First-principles data

SrMgO2 [I41/amd, no. 141] / SOGGA11 / ΔEf: -2.01 eV/atom
CsRbNaP [P63mc, no. 186] / vdW-DF3-opt2 / volume: 35.2 Å³/atom
BaNiPF [P4/nmm, no. 129], under biaxial strain of -0.8% in the (001) plane / r2SCAN+SOC / density of electronic states g(E) within roughly 0.2 eV on either side of the Fermi level: 0.383 states/eV per atom / energy relative to the unstrained structure: 0.691 meV atom⁻¹ / ⟨σ∥⟩ (tension positive): -0.862 GPa
MoPt3 [Pmmn, no. 59] / LDA / calculated band-gap energy: 0.00 eV
chalcopyrite silver indium telluride / MS-PBEl / volume: 34.0 Å³/atom [experiment: volume = 33.02 Å³/atom (diffraction)]
Ag4Ni [Fmmm, no. 69] / EAM (force field) / max. Γ phonon freq. (computed cell): 203.7 cm^-1
Ta2HfC2Si [I4mm, no. 107] / WC / density of electronic states g(E) within roughly 0.2 eV on either side of the Fermi level: 0.366 states/eV per atom
CuAu3Ag8 [C2/m] / LDA (VWN) / density of electronic states g(E) within roughly 0.4 eV on either side of the Fermi level: 0.261 states/eV per atom
titanium disulfide [P21/c, no. 14] / CHGNet 0.3.0 (machine-learned potential) / volume: 17.8 Å³/atom [experiment: TiS2 (C2/m): volume = 39.12 Å³/atom (diffraction)]
Zn3Al [C2/m, no. 12], under biaxial strain of -2% in the (010) plane / r2SCAN (remark: doubtful: the k-mesh, or the interpolation on it, may be too coarse) / energy relative to the unstrained structure: 4.040 meV atom⁻¹ / ⟨σ∥⟩ (tension positive): -1.643 GPa
NaInF2Cl2 [P4/mmm, no. 123] / PBEsol / volume: 22.9 Å³/atom
Pd5ZnP [P4/mmm, no. 123] / PET-OMat-S (machine-learned potential) / lowest zone-centre optic mode frequency (negative when imaginary): 74.18 cm^-1